Calculated properties

Compound, Space group, Case, Functional, Remark, Result, measured
HfZrN₂, C2/m, -0.5% equibiaxial strain in (001), r2SCAN, -, unit-cell parameter a 13.95 Å; b 3.196 Å; c lattice constant 6.470 Å; theoretical density 10.55 g/cm³; nearest-neighbor distance averaged over all atoms 2.236 Å; smallest first-neighbour distance of nitrogen 2.214 Å, -
ScMn2Al4, I4/mmm, -, PBEsol, -, "speed of sound (shear waves, polycrystal) 4.243 km/s; Debye temperature from elastic constants 571.0 K", -
Ca₂Li₂STeF₂, P4mm, -, LDA, -, enthalpy of formation -2.52 eV per atom, -
C₁₂H₁₄Cl₂P₂O₈, P1̄, -, HSE06+D3(BJ), -, "theoretical direct gap E_g,dir 4.258 eV", -
Hf₄GaGeC₂, P6̄m2, -, PBEsol, -, volume 15.7 Å³ per atom, -
LaZnPO, R3̄m, -, r2SCAN, -, hole effective mass (harmonic mean over directions) 0.422 m₀, -
Sc₄CoPt₂Pd, R3̄m, -, MACE-MPA-0 (machine-learned potential), -, VRH shear modulus G 42.18 GPa; isotropic Young's modulus in the Voigt–Reuss–Hill (VRH) scheme 113.5 GPa; elastic stiffness coefficient c11 181.5 GPa; elastic stiffness coefficient c12 97.83 GPa; elastic stiffness coefficient c13 87.92 GPa; elastic stiffness coefficient c33 191.6 GPa, -
Zr₂CoPtCu₂In₂, P4̄m2, -, PBEsol+SOC, -, D(E) averaged from about 0.2 eV below to about 0.2 eV above E_F 0.710 states/eV per atom; largest single-site spin moment (m_max) 0.672 μ_B; maximum magnitude of the site-projected orbital moment 0.046 μ_B, -
CuPo, F4̄3m, -, HSE06, -, theoretical VBM–CBM gap 0.00 eV, -
NaCuPS4, I-4, on the lattice of AgCuPS4, PBEsol, -, nearest-neighbor distance averaged over all atoms 2.151 Å; mean distance d_avg of the 4 nearest atoms from the Na site 2.613 Å, -
Sn5STe4, R-3m, -, MACE-MPA-0 (machine-learned potential), -, VRH shear modulus G 20.29 GPa; isotropic Young's modulus in the Voigt–Reuss–Hill (VRH) scheme 52.14 GPa; elastic stiffness coefficient c11 66.43 GPa; elastic stiffness coefficient c12 24.81 GPa; elastic stiffness coefficient c13 31.79 GPa; elastic stiffness coefficient c33 54.56 GPa, -
MnNi₂InN, P4/mmm, -, MS-B86bl, -, theoretical VBM–CBM gap 0.00 eV, -
BiAsS₄, I4̄, -, SCAN+rVV10, doubtful: it relaxed to a cell whose proportions differ from the given one's by over 8%, theoretical VBM–CBM gap 0.65 eV, -
Zr, Fm3̄m, -, PET-MAD-S 1.6 (machine-learned potential), -, volume 23.6 Å³ per atom, Zr (Im-3m): volume = 23.72 Å³/atom (diffraction)
AgSeO₃, P2₁/m, -, PBEsol+D3(BJ), doubtful: it includes the strain energy of another functional's geometry, enthalpy of formation -0.44 eV per atom, -
Sr₃LaRuZnO₈, Amm2, -0.8% equibiaxial strain in (100), r2SCAN, -, longest O bond length in the first coordination shell 2.365 Å; lattice strain perpendicular to the (100) planes 0.730 %, -